Calculated properties

HSE06@PBE gives MgZnHf$_{2}$O$_{6}$ (space group R3, No. 146) ((0001)-plane biaxial strain: -2.4%) a theoretical minimum direct band gap of 6.687 eV.
r2SCAN gives Ta$_{3}$CN$_{2}$ (space group C2/m, No. 12) (uniaxial strain ε = +1% along [100]) a density of electronic states g(E) within roughly 0.4 eV on either side of the Fermi level of 0.340 states/eV per atom, an E$_{strained}$ − E$_{unstrained}$ of 1.262 meV/atom and a uniaxial tensile stress (negative in compression) of 3.842 GPa.
PBE gives VPtNi (space group Imm2, No. 44) (uniaxial strain ε = -1% along [100]) a V/N of 13.1 Å^3/atom.
PBE predicts that lithium (Li) (space group Im-3m, No. 229) has a V/N of 20.2 Å^3/atom. As measured, it has a volume of 21.63 Å³/atom (293 K, diffraction).
r2SCAN+D3(BJ) gives aluminum fluoride (AlF$_{3}$) (space group Pm-3m, No. 221) an electron effective mass of 0.57 m₀.
PBE gives Sr3Ni6P2As4 (space group Immm) a V/N of 17.5 Å^3/atom.
GLLB-SC predicts that Na3As-type sodium antimonide (at p = 6 GPa) has a theoretical minimum direct band gap of 2.597 eV. When Na3Sb (α, P63/mmc) at ambient pressure is measured, the band gap is 1.1 eV.
TPSS predicts that bismuth antimonate (BiSbO$_{4}$) (space group Cmmm, No. 65) (uniaxial strain ε = +1.6% along [010]) has a V/N of 14.7 Å^3/atom. Measurements on unstrained BiSbO4 (C2/c) find a volume of 12.86 Å³/atom (293 K, diffraction).
PBE gives PbRuO$_{2}$S (space group P4/mmm, No. 123) a crystallographic density D$_{x}$ of 7.978 g/cc, a ⟨d$_{NN}$⟩ of 2.243 Å, a lattice parameter a of 3.962 Å, a lattice parameter c of 4.936 Å and a mean bond length between the Pb site and its 4 nearest neighbours of 2.802 Å.
PBE+D3(BJ) gives W$_{2}$MoS$_{3}$Se$_{3}$ (space group Cm, No. 8) a V/N of 18.6 Å^3/atom.
PBEsol gives YSc$_{2}$N$_{3}$ (space group P-3m1, No. 164) ((10-10)-plane biaxial strain: +1%) a theoretical E$_{g}$ of 0.00 eV.
r2SCAN gives NbMo2N3 (space group P-6m2) (-1% biaxial strain in the (10-10) plane) a density of electronic states g(E) within roughly 0.4 eV on either side of the Fermi level of 0.415 states/eV per atom, an E$_{strained}$ − E$_{unstrained}$ of 4.429 meV/atom and a direction-averaged in-plane stress σ$_{ip}$ (positive for tension) of -6.927 GPa.
LDA predicts that a sheet of H4MgCdO4 (+2% biaxial strain in its plane) has a VBM depth below vacuum of 4.48 eV.
rigid-ion Morse (force field) predicts that NiAs-type barium oxide (space group P6$_{3}$/mmc, No. 194) ((0001)-plane biaxial strain: +1%) has a V/N of 21.2 Å^3/atom.
MACE-MPA-0 (machine-learned potential) gives WNb (space group Cmmm) a ΔE$_{f}$ of -0.05 eV per atom.
MACE-MPA-0+D3(BJ) (machine-learned potential) gives CdSnGe$_{2}$O$_{7}$ (space group C2, No. 5) (remark: without LO-TO splitting) a highest optical phonon frequency at Γ of 844 1/cm.
PBE gives SnSiO$_{4}$ (space group Cc, No. 9) a ΔE$_{f}$ of -2.04 eV per atom.
PET-OMat-S (machine-learned potential) predicts that Ca$_{2}$Fe$_{2}$OS$_{2}$F$_{2}$ (space group I4/mmm, No. 139) has a V/N of 15.7 Å^3/atom.
PBEsol gives elpasolite cesium sodium indium chloride ((001)-plane biaxial strain: -0.8%) (remark: doubtful) a hole effective mass (harmonic mean over directions) of 1.549 m₀.
optB88-vdW predicts that Sc2GaAl3N6 (space group Cm) (remark: doubtful: it includes the strain energy of another functional's geometry) has a ΔE$_{f}$ of -1.65 eV per atom.
r2SCAN gives GeSi2C2Sn (space group Imm2) (-0.5% uniaxial strain along [010]) a density of electronic states g(E) within roughly 0.2 eV on either side of the Fermi level of 0.224 states/eV per atom.
PBEsol gives CuIn$_{2}$Sn$_{2}$ (space group C2/c, No. 15) (uniaxial strain ε = -3% along [010]) a theoretical E$_{g}$ of 0.00 eV.
PBE gives strontium lanthanum gallate (SrLaGaO$_{4}$) (space group I4mm, No. 107) a theoretical E$_{g}$ of 3.38 eV.
PBEsol predicts that Na$_{3}$Cl$_{2}$Br (space group P-6m2, No. 187) has a V/N of 23.6 Å^3/atom.
MACE-MPA-0 (machine-learned potential) predicts that RuCo$_{11}$ (space group Pmm2, No. 25) has a lowest ω$_{opt}$(Γ) (< 0 if imaginary) of 75.33 1/cm.
PBEsol gives praseodymium hexaboride (PrB$_{6}$) (space group Pm-3m, No. 221) (remark: not the ground state) a ΔE$_{f}$ of -0.51 eV per atom.
LDA predicts that manganese telluride (MnTe) (space group P6$_{3}$/mmc, No. 194) has a lattice parameter a of 3.957 Å, a lattice parameter c of 5.095 Å, a crystallographic density D$_{x}$ of 8.775 g/cc, a ⟨d$_{NN}$⟩ of 2.581 Å, a distance from manganese to the closest atom in its first coordination shell of 2.547 Å and a distance from manganese to the furthest atom in its first coordination sphere of 2.616 Å. When MnTe (hexagonal, P63/mmc) is measured, the density is 6 g/cm³ (298 K).
LDA gives GaAlSb$_{2}$ (space group Cm, No. 8) ((001)-plane biaxial strain: +2.4%) a distance from antimony to the furthest atom in its first coordination sphere of 2.692 Å and a strain along the (001) plane normal of -1.923 %.
PBEsol gives zirconium silicate (ZrSiO$_{4}$) (space group Cmmm, No. 65) (at p = 3 GPa) a lowest ω$_{opt}$(Γ) (< 0 if imaginary) of 122.8 1/cm.
PBE gives Sn$_{2}$GeSiO$_{8}$ (space group Pmmm, No. 47) ((100)-plane biaxial strain: +1%) a V/N of 11.0 Å^3/atom.
PET-OMAD-S (machine-learned potential) gives Ga$_{3}$N$_{2}$As (space group I-4m2, No. 119) a V/N of 14.5 Å^3/atom.
PBE predicts that GaAlBN$_{3}$ (space group P3m1, No. 156) (at p = 6 GPa) has a ΔV/V$_{0}$ of -2.666 %.